Calculated properties

Within DFT (r2SCAN), Lu5Si3 (P6_3/mcm) is found to have a lattice constant a of 8.202 Å and a lattice constant c of 6.144 Å. As measured, Lu5Si3 (P63/mcm) has a = 8.21, c = 6.14 Å (Mn5Si3 type).

rock-salt potassium fluoride was studied in DFT (PBE) (remark: without LO-TO splitting), where its highest zone-center phonon equals 165 cm-1. Measurements on it find a highest zone-centre phonon of 185.8 cm⁻¹.

Within DFT (PBEsol), DyVO4 (dysprosium orthovanadate) (I4_1/amd) is found to have a volume of 13.1 Å³/atom. Measurements on it find a volume of 13.34 Å³/atom (diffraction).

Within AM05, alpha-cobalt diiodide (P-3m1) (remark: it relaxed far from the starting structure) is found to have a magnetic moment of 0.33 μB/atom.

Within B3LYP, PdCrO2 (R-3m) is found to have an isotropic shear modulus of 78.6 GPa, an isotropic Young's modulus of 206 GPa, an isotropic Poisson's ratio of 0.307, an elastic constant C11 of 256 GPa, an elastic constant C12 of 95.1 GPa and an elastic constant C13 of 116 GPa.

CsCl-type IrAl was studied in revPBE, where its lattice constant a equals 3.027 Å. Experiment gives it a = 2.977 Å (B2).

TeI4 (I41/amd) was studied in SCAN, where its calculated least direct gap equals 1.85 eV.

Within r²SCAN+D4, full-Heusler Ru2VGe is found to have a spin moment of V of 1.04 μB.

Within BEEF-vdW, AsI3 (arsenic(III) iodide) (R-3) is found to have a lattice constant a of 7.619 Å and a lattice constant c of 23.095 Å. When it is measured, a = 7.18 Å (hR8).

T′-neodymium copper oxide was studied in DFT (r2SCAN), where its volume equals 13.6 Å³/atom. Experiment gives it a volume of 13.53 Å³/atom (diffraction).

CeCoIn5 (P4/mmm) was studied in vdW-DF3-opt2, where its formation energy equals -0.27 eV/atom.

Within r²SCANh, KOs2O6 (Fd-3m) is found to have a volume of 14.2 Å³/atom. Measurements on it find a volume of 14.25 Å³/atom (diffraction).

Within HSE06+D3, B2 rhodium aluminide is found to have a volume of 12.6 Å³/atom.

smithsonite (zinc(II) carbonate) was studied in optB86b-vdW, where its elastic constant C33 equals 153 GPa, its elastic constant C44 equals 42.7 GPa and its elastic constant C66 equals 69.8 GPa.

huntite-type gadolinium ferroborate was studied in PBE0 (remark: in its own antiferromagnetic order), where its magnetic moment equals 0.00 μB/atom.

LaPdBi (F-43m) was studied in SCAN, where its lattice constant a equals 6.888 Å. Experiment gives it a = 6.82 Å.

Within PBE+U, rhombohedral copper(I) ferrite (remark: in its own antiferromagnetic order) is found to have a magnetic moment of 0.00 μB/atom. Measurements on it find a saturation moment per atom of 1.25 μB (delafossite, rhombohedral, powder, in a saturating field, 8 K, pulsed-field magnetization).

orthorhombic VIr was studied in r²SCAN-L, where its volume equals 13.8 Å³/atom. As measured, VIr (Cmmm) has a volume of 13.67 Å³/atom (diffraction).

orthorhombic SiP (Cmc21) was studied in DFT-LDA, where its volume equals 19.4 Å³/atom. Experiment gives it a volume of 20.64 Å³/atom (293 K, diffraction).

B1 muriate of potash was studied in optB88-vdW, where its bulk modulus equals 20 GPa. Experiment gives it a bulk modulus of 18.2 GPa (298 K).

KBiSe2 (R-3m) (r2SCAN+rVV10 optimized structure) was studied in r²SCAN0, where its calculated band gap equals 2.57 eV. Experiment gives it a band gap of 1.09 eV (powder, diffuse reflectance).

Within BLYP, YbFe2O4 (R-3m) is found to have a formation energy of -1.99 eV/atom.

Th2Se5 (Pbcn) was studied in r²SCAN-L, where its calculated least direct gap equals 0.92 eV.

Within r²SCAN+D3, ordered Ba0.5Sr0.5TiO3 (Fm-3m) is found to have a lattice constant a of 7.880 Å.